First-principles data

formula; symmetry; case; lab value; theory; remark; result
Re2S3Te; P3m1; -; -; PBE+D3(BJ); -; "D_calc 8.860 g/cc; average nearest-neighbor distance 2.445 Å; lattice constant a 3.227 Å; c-axis length 12.39 Å; mean distance between the rhenium site and the 6 closest atoms 2.483 Å"
PdCoNi₆; R-3m; -; -; GGA-PBEsol; -; "D_calc 9.693 g/cc; average nearest-neighbor distance 2.371 Å; lattice constant a 3.968 Å; c-axis length 19.51 Å; mean distance between the palladium site and the 8 closest atoms 2.478 Å"
CoSiC; F-43m; -; -; GGA-PBEsol; -; "D_calc 5.408 g/cc; average nearest-neighbor distance 2.145 Å; lattice constant a 4.955 Å; mean distance between the cobalt site and the 8 closest atoms 2.145 Å"
hexagonal lanthanum bromide; P6₃/m; -; density = 5.1 g/cm³, a = 7.971, c = 4.522 Å; GGA-PBE; -; "D_calc 4.867 g/cc; average nearest-neighbor distance 3.102 Å; lattice constant a 8.145 Å; c-axis length 4.497 Å; mean distance between the bromine site and the 11 closest atoms 3.514 Å"
zirconium monosilicide (ZrSi); Cmmm; -; ZrSi (B27 orthorhombic, Pnma): density = 5.56 g/cm³; GGA-PBEsol; -; "D_calc 5.672 g/cc; average nearest-neighbor distance 2.735 Å; lattice constant a 3.887 Å; unit-cell parameter b 4.670 Å; c-axis length 3.848 Å; mean distance between the zirconium site and the 12 closest atoms 2.933 Å"
KBiTi₂O₆; Amm2; -; K0.5Bi0.5TiO3 (alloy, tetragonal, P4mm): density = 5.77 g/cm³ (ceramic, 298 K, X-ray density, powder XRD Rietveld); GGA-PBE; -; "D_calc 5.712 g/cc; average nearest-neighbor distance 2.003 Å; lattice constant a 7.819 Å; unit-cell parameter b 5.619 Å; c-axis length 5.820 Å; mean distance between the bismuth site and the 12 closest atoms 2.786 Å"
Cr₂OSe; R-3m; -; -; GGA-PBEsol; not the ground state; "D_calc 6.141 g/cc; average nearest-neighbor distance 2.318 Å; lattice constant a 3.338 Å; c-axis length 16.73 Å; mean distance between the chromium site and the 3 closest atoms 2.251 Å"
rock salt scandium nitride; -; -; density = 4.21 g/cm³ (B1), a = 4.505 Å (NaCl type); GGA-PBE; -; "D_calc 4.246 g/cc; average nearest-neighbor distance 2.259 Å; lattice constant a 4.518 Å; mean distance between the scandium site and the 6 closest atoms 2.259 Å"
LiSe₂NbO₇; Cmcm; -; -; r²SCAN+D3(BJ); -; "D_calc 4.240 g/cc; average nearest-neighbor distance 1.797 Å; lattice constant a 10.86 Å; unit-cell parameter b 7.405 Å; c-axis length 7.206 Å; mean distance between the lithium site and the 4 closest atoms 2.268 Å"
alpha-tantalum; -; +3% biaxial strain in the (110) plane; unstrained Ta (cubic, Im-3m): density = 16.6 g/cm³; r²SCAN; -; "D_calc 16.18 g/cc; average nearest-neighbor distance 2.832 Å; minimum first-shell coordination distance d_min of Ta 2.832 Å; distance from Ta to its farthest first-shell neighbor 2.951 Å; strain perpendicular to the (110) plane -3.295 %"
In6ScBN8; P-42m; -; -; GGA-PBEsol; -; "D_calc 6.479 g/cc; average nearest-neighbor distance 1.974 Å; lattice constant a 4.776 Å; c-axis length 9.626 Å; mean distance between the scandium site and the 4 closest atoms 2.095 Å"
RuBC; P-6m2; -; -; GGA-PBE; -; "D_calc 7.612 g/cc; average nearest-neighbor distance 1.924 Å; lattice constant a 2.731 Å; c-axis length 4.183 Å; mean distance between the ruthenium site and the 18 closest atoms 2.657 Å"
ordered CsSnCl₁.₅Br₁.₅; P-4m2; -; -; GGA-PBE; -; "D_calc 3.676 g/cc; average nearest-neighbor distance 3.097 Å; lattice constant a 5.763 Å; c-axis length 11.55 Å; mean distance between the tin site and the 6 closest atoms 2.884 Å"
Pb2Si6C7Ge; P3m1; -; -; GGA-PBEsol; -; "D_calc 5.616 g/cc; average nearest-neighbor distance 1.978 Å; lattice constant a 3.202 Å; c-axis length 24.62 Å; avg. 1NN shell distance (Pb site) 2.230 Å"
rhombohedral bismuth selenide; R-3m; -; density = 7.5 g/cm³ (hexagonal, 298 K), a = 4.14, c = 28.7 Å (tetradymite, 298 K); PBE+D3(BJ); -; "D_calc 7.736 g/cc; average nearest-neighbor distance 2.905 Å; lattice constant a 4.144 Å; c-axis length 28.35 Å; mean distance between the bismuth site and the 6 closest atoms 2.966 Å"
niobium nitride (NbN); Fm-3m; -; density = 8.47 g/cm³ (cubic, 298 K), a = 4.42 Å (rock salt); GGA-PBE; -; "D_calc 8.233 g/cc; average nearest-neighbor distance 2.209 Å; lattice constant a 4.418 Å; mean distance between the niobium site and the 6 closest atoms 2.209 Å"
MgSiN2; R-3m; -; "a = 2.838, c = 14.558 Å (powder); MgSiN2 (Pna21): density = 3.12 g/cm³ (X-ray density, X-ray powder diffraction)"; GGA-PBEsol; -; "D_calc 3.956 g/cc; average nearest-neighbor distance 1.985 Å; lattice constant a 2.831 Å; c-axis length 14.59 Å; shortest distance between magnesium and a neighbouring atom 2.158 Å"
ordered ReS₁.₅Se₀.₅; P3m1; -; -; PBE+D3(BJ); -; "D_calc 8.753 g/cc; average nearest-neighbor distance 2.413 Å; lattice constant a 3.139 Å; c-axis length 12.17 Å; mean distance between the rhenium site and the 6 closest atoms 2.433 Å"
GeSc2Se2Te2; I-4m2; -; -; r²SCAN; -; "D_calc 5.135 g/cc; average nearest-neighbor distance 2.797 Å; lattice constant a 5.670 Å; c-axis length 11.58 Å; mean distance between the scandium site and the 6 closest atoms 2.824 Å"
La₈S; P-62m; -; -; GGA-PBEsol; -; "D_calc 6.618 g/cc; average nearest-neighbor distance 3.258 Å; lattice constant a 9.432 Å; c-axis length 3.724 Å; mean distance between the sulfur site and the 6 closest atoms 2.955 Å"
Y₄Te₃; R-3m; -; -; r²SCAN+rVV10; -; "D_calc 5.776 g/cc; average nearest-neighbor distance 3.053 Å; lattice constant a 4.172 Å; c-axis length 42.25 Å; avg. 1NN shell distance (Y site) 3.064 Å"
ordered BaZr₀.₅Ti₀.₅O₃; Fm-3m; -; -; GGA-PBEsol; -; "D_calc 6.217 g/cc; average nearest-neighbor distance 2.176 Å; lattice constant a 8.166 Å; mean distance between the barium site and the 12 closest atoms 2.888 Å"
BiVSe₄; P-6m2; -; -; PBE+D3(BJ); -; "D_calc 6.929 g/cc; average nearest-neighbor distance 2.713 Å; lattice constant a 3.504 Å; c-axis length 12.98 Å; mean distance between the bismuth site and the 6 closest atoms 2.883 Å"
L12 Fe₃Pt; Pm-3m; -; a = 3.76 Å (cP4); GGA-PBE; -; "D_calc 11.55 g/cc; average nearest-neighbor distance 2.641 Å; lattice constant a 3.735 Å; mean distance between the platinum site and the 12 closest atoms 2.641 Å"
Zn₃Mn; Pm-3m; -; a = 3.86 Å (diffraction); GGA-PBEsol; not the ground state; "D_calc 8.018 g/cc; average nearest-neighbor distance 2.639 Å; lattice constant a 3.732 Å; mean distance between the zinc site and the 12 closest atoms 2.639 Å"
vanadyl molybdate (VMoO₅); Amm2; -; -; GGA-PBEsol; -; "D_calc 4.410 g/cc; average nearest-neighbor distance 1.853 Å; lattice constant a 3.704 Å; unit-cell parameter b 3.711 Å; c-axis length 12.43 Å; mean distance between the vanadium site and the 5 closest atoms 1.870 Å"
MnTi₂O₄; Imm2; -; MnTi2O4 (spinel, Fd-3m): density = 4.37 g/cm³ (pycnometry); LDA; -; "D_calc 4.870 g/cc; average nearest-neighbor distance 1.962 Å; lattice constant a 5.916 Å; unit-cell parameter b 5.916 Å; c-axis length 8.366 Å; mean distance between the titanium site and the 6 closest atoms 2.019 Å"
antiperovskite ZnCNi₃; -; -; -; GGA-PBE; -; "D_calc 7.833 g/cc; average nearest-neighbor distance 2.043 Å; lattice constant a 3.774 Å; mean distance between the zinc site and the 12 closest atoms 2.668 Å"
CaSnZr₂O₆; P4/mmm; -; -; GGA-PBE; -; "D_calc 5.063 g/cc; average nearest-neighbor distance 2.239 Å; lattice constant a 4.152 Å; c-axis length 8.317 Å; mean distance between the calcium site and the 12 closest atoms 2.898 Å"
cubic potassium bismuthide; Fm-3m; -1% uniaxial strain along [110]; unstrained K3Bi (hexagonal, P63/mmc): density = 2.98 g/cm³ (calculated density); r²SCAN; -; "D_calc 3.412 g/cc; average nearest-neighbor distance 3.714 Å; minimum first-shell coordination distance d_min of Bi 3.714 Å; distance from Bi to its farthest first-shell neighbor 3.731 Å; mean transverse normal strain 0.299 %"
Mg₂SnO₃; P-3m1; -; -; GGA-PBEsol; -; "D_calc 5.250 g/cc; average nearest-neighbor distance 2.190 Å; lattice constant a 3.106 Å; c-axis length 8.152 Å; mean distance between the tin site and the 6 closest atoms 2.502 Å"
Ti3InN; Pm-3m; +0.75% uniaxial strain along [110]; unstrained Ti3InN (cubic, Pm-3m): density = 6.15 g/cm³ (X-ray density); GGA-PBEsol; -; "D_calc 6.322 g/cc; average nearest-neighbor distance 2.242 Å; minimum first-shell coordination distance d_min of N 2.055 Å; distance from N to its farthest first-shell neighbor 2.086 Å; mean transverse normal strain -0.332 %"